{"formula": "tetragonal ordered Cd0.2Hg0.8Te", "sg": "I-4m2, No. 119", "case": "-0.75% biaxial strain in the (100) plane", "xc": "Stillinger-Weber (force field)", "volume [Å³ per atom]": 33.5}
{"formula": "tetragonal ordered Hf0.75Zr0.25O2", "sg": "I-42m, No. 121", "case": "+1% uniaxial strain along [001]", "xc": "PET-MAD-S 1.6 (machine-learned potential)", "energy relative to the unstrained cell [meV/atom]": 1.067, "uniaxial stress, positive in tension [GPa]": 2.953}
{"formula": "w-BN", "sg": "P6_3mc, No. 186", "xc": "PBE", "density [g/cm³]": 3.450, "mean distance to the nearest neighbour [Å]": 1.567, "lattice constant a [Å]": 2.555, "lattice constant c [Å]": 4.225, "mean distance from the B site to its 4 nearest neighbours [Å]": 1.571, "observed": "density = 3.49 g/cm³ (wurtzite, 296 K), a = 2.55, c = 4.215 Å (wurtzite (B4), X-ray powder diffraction)"}
{"formula": "rhombohedral ordered SnS0.4Se0.6", "sg": "R-3m, No. 166", "xc": "PBEsol", "volume [Å³ per atom]": 25.8}
{"formula": "orthorhombic ordered Si0.5Ge0.5", "sg": "Pmm2, No. 25", "xc": "Tersoff (force field)", "lowest optical phonon at the zone centre (negative if imaginary) [cm⁻¹]": 88.44}
{"formula": "paraelectric LiNbO3", "sg": "R-3c", "case": "+1% biaxial strain in the (11-20) plane", "xc": "PBE", "lattice constant a [Å]": 5.256, "lattice constant c [Å]": 13.93, "density [g/cm³]": 4.455, "mean distance to the nearest neighbour [Å]": 1.995, "shortest distance from Nb to its first shell of neighbours [Å]": 1.996, "longest distance from Nb to its first shell of neighbours [Å]": 2.009, "observed": "unstrained LiNbO3 (R-3c): a = 5.138, c = 13.499 Å (diffraction); unstrained LiNbO3 (R3c): density = 4.64 g/cm³ (298 K)"}
{"formula": "trigonal ordered In0.25Ga0.75Se", "sg": "P3m1, No. 156", "xc": "HSE06", "calculated band gap [eV]": 1.44}
{"formula": "BiAlS3", "sg": "R3c", "xc": "HSE06", "calculated band gap [eV]": 2.07}
{"formula": "In5GaN6", "sg": "P3m1", "case": "+0.5% uniaxial strain along [0001]", "xc": "HSE06", "calculated band gap [eV]": 0.71}
{"formula": "tetragonal In4GaPAs4", "sg": "I4mm, No. 107", "xc": "PBE", "energy of formation [eV per atom]": -0.01}
{"formula": "monoclinic Ta2Nb5C7", "sg": "C2/m, No. 12", "case": "C2/m order with 48% unlike pairs", "xc": "PBE", "density of states within about 0.4 eV of the Fermi level [states/eV per atom]": 0.350, "energy relative to the C2/m order with 33% unlike pairs [meV/atom]": -0.905}
{"formula": "monoclinic GdGa3O6", "sg": "Cm, No. 8", "xc": "MACE-MPA-0+D3(BJ) (machine-learned potential)", "bulk modulus [GPa]": 128}